As measured, unstrained Ti (P63/mmc) has a band gap of 0 eV (a metal, no gap). DFT (r2SCAN) gives alpha-titanium (space group P63/mmc, hexagonal) (-2.4% biaxial strain parallel to (0001)) a computed band gap of 0.00 eV.
GW (G0W0 from PBE) predicts that ordered Cd0.5Zn0.5S (space group P3m1, trigonal) (-3.6% uniaxial deformation along [0001]) has a computed band gap of 2.57 eV.
HSE03 gives KH (space group Fm-3m) a computed band gap of 4.26 eV.
Measurements on Sb2SSe2 (alloy, Pnma) find a band gap of 1.25 eV (nanostructure, optical absorption). PBE+D3 predicts that Sb2SSe2 (space group P3m1, trigonal) (3 GPa) has a computed band gap of 0.31 eV.
PBE0@PBE predicts that NaHTa2O6 (space group R3, rhombohedral) has a computed band gap of 6.16 eV.
LDA (VWN) gives CdSnO2 (space group P4mm, tetragonal) a computed band gap of 0.50 eV.
PBE+D3(BJ) predicts that hafnium(IV) telluride (space group P-3m1, trigonal) (2 GPa) has a computed band gap of 0.00 eV.
In experiments on unstrained TiAl (phase not stated), the band gap is 0 eV (metallic, no gap). DFT-LDA predicts that titanium monoaluminide (space group P4/nmm, tetragonal) (+2% uniaxial deformation along [110]) has a computed band gap of 0.00 eV.
Experimentally, unstrained CdCl2 (R-3m) has a band gap of 6.4 eV (single crystal, near-normal-incidence reflectance). rev-vdW-DF2 predicts that cadmium(II) chloride (space group R-3m, rhombohedral) (-1.5% uniaxial deformation along [1-100]) has a computed band gap of 3.30 eV.
DFT-LDA predicts that ordered Si0.5Ge0.25Sn0.25 (space group Cm, monoclinic) (+1% uniaxial deformation along [100]) has a computed band gap of 0.00 eV.
AM05 predicts that ordered Ba0.5Ca0.5TiO3 (space group P4/mmm, tetragonal) has a computed band gap of 1.78 eV.
DFT (PBE) predicts that TiVFe2 (space group P4/mmm, tetragonal) has a computed band gap of 0.00 eV.
DFT (PBEsol) predicts that ordered Hf0.75Zr0.25O2 (space group P1, triclinic) has a computed band gap of 4.04 eV.
As measured, unstrained HfO2 (phase not stated) has a band gap of 5.65 eV (indirect). DFT (PBEsol) gives hafnium dioxide (space group Pca21, orthorhombic) (-0.8% uniaxial deformation along [010]) a computed band gap of 4.42 eV.
DFT (PBE) gives Pb5SSe4 (space group Immm) a computed band gap of 0.44 eV.
DFT-LDA gives a sheet of ZrTiS6 a computed band gap of 0.48 eV.